| crystal | space group | method | result | observed |
|---|---|---|---|---|
| CsNaCdTe2 | I-4m2 | hybrid DFT (HSE06) | computed min. direct gap 1.99 eV | - |
| Hf1 O8 Sr1 Ta2 | P2/c | hybrid DFT (HSE06) | computed min. direct gap 5.90 eV; computed band gap including spin-orbit coupling 5.85 eV; volumetric mass density 8.00 g/cm³; E_compound − E_competing phases 47 meV/atom | - |
| Ag1 Br6 Cs2 Lu1 | Fm-3m | hybrid DFT (HSE06) | computed min. direct gap 4.55 eV; volumetric mass density 4.75 g/cm³; E_compound − E_competing phases 3 meV/atom | - |
| F8 La1 Sb1 | Cccm | DFT (r2SCAN) | computed min. direct gap 5.54 eV | - |
| B1 Be2 F2 Na1 O3 | P6_3 | hybrid DFT (HSE06) | computed min. direct gap 8.49 eV | - |
| N2 Sr1 Th1 | R-3m | hybrid DFT (HSE06) | computed min. direct gap 1.87 eV | - |
| Al1 P1 | Aem2 | hybrid DFT (HSE06) | computed min. direct gap 3.23 eV; volumetric mass density 2.21 g/cm³; E_compound − E_competing phases 93 meV/atom | Al1 P1 (F-43m): smallest direct gap = 3.62 eV; Al1 P1 (cubic, F-43m): density = 2.4 g/cm³ (300 K) |
| H1 Mo1 O2 | P2_1 | hybrid DFT (HSE06) | computed min. direct gap 2.84 eV; volumetric mass density 6.07 g/cm³; E_compound − E_competing phases 29 meV/atom | - |
| Sr2LaSbO6 | P21/c | hybrid DFT (HSE06) | computed min. direct gap 5.72 eV | - |
| I2 Mg1 O6 | P-3 | HSE06+D3 | computed min. direct gap 5.35 eV; volumetric mass density 5.19 g/cm³ | - |
| Cr1 Na1 S2 | R3m | DFT (r2SCAN) | computed min. direct gap 1.82 eV | - |
| NaInS2 | I41/amd | DFT (PBE) | computed min. direct gap 1.58 eV | - |
| Co1 Si1 Te3 | R-3 | hybrid DFT (HSE06) | computed min. direct gap 1.42 eV | - |
| Ca3 I5 In1 Te1 | R3m | hybrid DFT (HSE06) | computed min. direct gap 2.98 eV | - |
| Au2ThCl6 | Ibam | hybrid DFT (HSE06) | computed min. direct gap 3.29 eV | - |
| K4HgAs2 | R-3m | hybrid DFT (HSE06) | computed min. direct gap 1.39 eV; volumetric mass density 3.10 g/cm³; E_compound − E_competing phases -104 meV/atom | - |
| half-Heusler TaIrSn | - | hybrid DFT (HSE06) | computed min. direct gap 2.33 eV | smallest direct gap = 2.4 eV (powder, diffuse reflectance) |
| Bi1 Cu1 Sr1 Te3 | Cmcm | r2SCAN+rVV10 | computed min. direct gap 1.08 eV | - |
| Li3 O12 Sc3 Te2 | P1 | hybrid DFT (HSE06) | computed min. direct gap 5.58 eV | - |
| Li3 N3 O1 | R3m | r2SCANh | computed min. direct gap 5.19 eV; volumetric mass density 1.79 g/cm³; E_compound − E_competing phases 96 meV/atom | - |
| F3 Li1 Mn1 | R3c | DFT (PBE) | computed min. direct gap 2.97 eV | - |
| Cs2PdBr4 | P4/mmm | r2SCAN+rVV10 | computed min. direct gap 1.64 eV | - |
| B2 Bi1 Lu1 O6 | R-3 | hybrid DFT (HSE06) | computed min. direct gap 5.38 eV | - |
| La3 O3 Sb1 | C2/m | r2SCANh | computed min. direct gap 1.57 eV; computed band gap including spin-orbit coupling 1.41 eV; volumetric mass density 6.28 g/cm³; E_compound − E_competing phases -11 meV/atom | - |